First-principles data

According to DFT (PBE), CoTiGeSi3 (C2) has an average Co-site bond length (10 nearest neighbors) of 2.638 Å.

At the rev-vdW-DF2 level, Mn2Sb2O5 (P-3m1) (under 3 GPa pressure) shows a net spin moment of 1.11 Bohr magnetons per atom.

In the lab, AgGaSe2 (I-42d) shows a volume of 24.42 Å³/atom (diffraction). At the DFT (PBEsol) level, chalcopyrite AgGaSe2 (I-42d) shows an atomic volume of 24.3 Å³/atom.

According to PET-OMat-S (machine-learned potential), cubic ZnS (uniaxially strained by +2.4% along [111]) has a total energy per atom referenced to zero strain of 4.123 meV atom⁻¹ and a uniaxial stress σ (positive in tension) of 2.752 GPa.

At the SevenNet-l3i5 (machine-learned potential) level, ZrHf (P-6m2) ((0001) biaxial strain, ε = +1%) (remark: without LO-TO splitting) shows a maximum zone-center phonon frequency (no LO-TO splitting) of 111 cm-1.

In experiments on AsF5 (P63/mmc) at ambient pressure, the volume is 15.42 Å³/atom (diffraction). At the DFT-LDA level, AsF5 (I4/m) (at 1 GPa) shows an atomic volume of 11.0 Å³/atom.

According to DFT (PBE), NaSr2Ta3O10 (P4/mmm) has a lowest q = 0 optical phonon frequency ν_opt (minus sign if imaginary) of -113.0 cm-1.

At the DFT-LDA level, Al6N2As3Sb (P3m1) shows an enthalpy of formation of -0.40 eV per atom.